compound & space group & case & theory & remark & result & measured \\
\hline
Zn$_{6}$NiMn & I4/mmm & under an applied pressure of 12 GPa & DFT-LDA & - & N(E) within ~0.4 eV of E$_{F}$ 0.392 states/eV per atom; maximum atom-resolved spin moment 1.994 μB & - \\
hexagonal La$_{2}$O$_{3}$ & P$\bar{3}$m1 & - & r2SCANh & - & theoretical lowest direct bandgap 5.220 eV & La2O3 (C-form, Ia-3): optical gap = 5.6 eV (film, onset of strong absorption, UV absorption edge) \\
CdZnCo$_{2}$La$_{2}$ & P$\bar{3}$m1 & - & HSE06 hybrid DFT & doubtful: it includes the strain energy of another functional's geometry & heat of formation 0.2 eV/atom & - \\
Hf$_{3}$Al$_{2}$YC$_{5}$N & P1 & - & PET-OMAD-S (machine-learned potential) & - & Voigt–Reuss–Hill shear modulus 92.66 GPa; Hill-averaged Young's modulus 232.8 GPa; ν$_{VRH}$ 0.256; longitudinal sound velocity v$_{l}$ (polycrystalline) 5.729 km/s; v$_{t}$ (polycrystal) 3.280 km/s; Debye temperature derived from elastic moduli 472.8 K & - \\
GaAlAg$_{2}$Se$_{4}$ & I$\bar{4}$ & - & DFT (PBEsol) & - & hole effective mass (harmonic mean over directions) 0.221 m_e & - \\
Ni$_{3}$Sr$_{4}$P & Pmm2 & - & PET-OMat-S (machine-learned potential) & - & heat of formation -0.3 eV/atom & - \\
Cd4SSe2Te & P-4m2 & +1% uniaxial strain along [001] & HSE06 hybrid DFT & - & theoretical band-gap energy 1.3 eV & - \\
MgPb3S3Se & R3m & +3% biaxial strain in the (0001) plane & r2SCAN meta-GGA & - & theoretical lowest direct bandgap 0.919 eV & - \\
RuPu & Pm$\bar{3}$m & under uniaxial strain of +2.4% in the [110] direction, other dimensions fixed & PET-OMat-S (machine-learned potential) & without LO-TO splitting & top zone-centre optical mode 112 1/cm & - \\
C$_{4}$H$_{6}$O$_{2}$ & P2$_{1}$/c & under an applied pressure of 6 GPa & r2SCAN+D4 & - & volume per atom 7 Å³ per atom & C4H6O2 (P21/c) at ambient pressure: volume = 8.96 Å³/atom (180 K, diffraction) \\
MoCs$_{2}$Br$_{5}$I & I4mm & - & PBEsol+DMFT & - & largest local d moment surviving at long times in the paramagnet 1.938 μB; largest equal-time local magnetic moment of any d shell 2.363 μB & - \\
Sn$_{4}$Co & P4/nbm & +1% (001) biaxial strain, out-of-plane dimension fixed & r2SCAN meta-GGA & doubtful & N(E) within ~0.2 eV of E$_{F}$ 0.490 states/eV per atom; strain energy per atom 2.670 meV atom⁻¹ & - \\
BiCdAsO$_{5}$ & P$\bar{1}$ & +3% (001) biaxial strain, out-of-plane dimension fixed & HSE06 hybrid DFT & - & theoretical band-gap energy 4.4 eV & - \\
rock salt CsCl & - & - & SevenNet-0 (machine-learned potential) & - & elastic stiffness c11 18.15 GPa; elastic stiffness c12 6.39 GPa; elastic stiffness c44 -3.50 GPa & - \\
SnIn$_{3}$ & P6$_{3}$/mmc & - & revTPSS & - & volume per atom 26 Å³ per atom & - \\
CdSr$_{2}$GeN & P2$_{1}$/m & - & PET-OMat-S (machine-learned potential) & - & Voigt–Reuss–Hill shear modulus 22.21 GPa; Hill-averaged Young's modulus 56.59 GPa; ν$_{VRH}$ 0.274; longitudinal sound velocity v$_{l}$ (polycrystalline) 3.841 km/s; v$_{t}$ (polycrystal) 2.143 km/s; Debye temperature derived from elastic moduli 240.7 K & - \\
CuRh5Al9 & R3 & at 6 GPa & r2SCAN meta-GGA & - & a-axis lattice constant 7.098 Å; c-axis length 15.13 Å; density 6.196 g cm⁻³; mean nearest-neighbour distance 2.464 Å; minimum first-shell coordination distance d$_{min}$ of Cu 2.493 Å; longest Cu–neighbour distance in the first coordination sphere 2.773 Å & - \\
K$_{2}$CsAsO$_{4}$ & I$\bar{4}$2m & uniaxial strain ∥ [110]: +1% & DFT (PBEsol) & - & volume per atom 20 Å³ per atom & - \\
AgCoTi$_{4}$ & P4/mmm & - & r2SCAN meta-GGA & - & volume per atom 16 Å³ per atom & - \\
Ni$_{2}$FeB & Pnma & +1.5% (001) biaxial strain, out-of-plane dimension fixed & PBEsol+DMFT & - & theoretical band-gap energy 0.0 eV & - \\
Fe$_{6}$Ba$_{2}$KAs$_{6}$ & C2/m & - & DFT (PBE) & - & magnetization M 0.0 μ_B/atom & - \\
CoIrCeSi$_{2}$ & I$\bar{4}$m2 & - & DFT (PBEsol) & - & heat of formation -0.9 eV/atom & - \\
Ta$_{2}$Se$_{5}$ & Pmmn & - & rVV10 & - & heat of formation -0.4 eV/atom & - \\
Si$_{2}$H$_{7}$NS & Cc & (001) plane strained biaxially by +1.5% & rVV10 & - & electron band mass 0.52 m_e & - \\
Ta$_{3}$V$_{2}$TiGe$_{3}$ & Amm2 & +6.75% shear deformation between [001] and [100] & PBEsol+DMFT & - & largest local d moment surviving at long times in the paramagnet 0.612 μB; largest equal-time local magnetic moment of any d shell 1.940 μB; quasi-particle mass in units of the bare band mass 1.365 & - \\
SnCuU & P6$_{3}$/mmc & (0001) plane strained biaxially by +2% & AM05 & - & magnetization M 0.8 μ_B/atom & - \\
Pt5Si3 & Pbam & - & HSE03 & - & N(E) within ~0.4 eV of E$_{F}$ 0.235 states/eV per atom & - \\
Pt$_{4}$Co$_{3}$Mo & I4/mmm & - & r2SCAN meta-GGA & - & reflectivity R(λ = 589 nm) 67.84 %; RI at 589 nm 4.441; extinction coefficient at 589 nm 5.063; RI at 193 nm 1.183; extinction coefficient at 193 nm 1.958 & - \\
Bi$_{2}$Ca$_{4}$O & I4/mmm & +3.6% shear deformation between [001] and [100] & vdW-DF-C09 & - & electron band mass 0.19 m_e & - \\
Cd$_{5}$OTe$_{4}$ & I$\bar{4}$m2 & uniaxial strain ∥ [001]: -1.2% & r2SCAN meta-GGA & - & hole effective mass (harmonic mean over directions) 0.784 m_e; strain energy per atom 0.377 meV atom⁻¹; uniaxial stress (+ tensile, − compressive) -0.317 GPa & - \\
PbU & I4$_{1}$/amd & - & HSE06 hybrid DFT & - & N(E) within ~0.2 eV of E$_{F}$ 0.697 states/eV per atom; spin polarisation of the electronic states near the Fermi level 31.33 %; maximum atom-resolved spin moment 2.753 μB & - \\
CuSrO$_{2}$ & Cmcm & under an applied pressure of 10 GPa & r2SCAN meta-GGA & - & theoretical band-gap energy 0.0 eV & CuSrO2 (Cmcm): optical gap = 1.42 eV (roughly, for light polarised along the Cu–O chains, at 300 K, by optical absorption and photoreflectance, on a single crystal) \\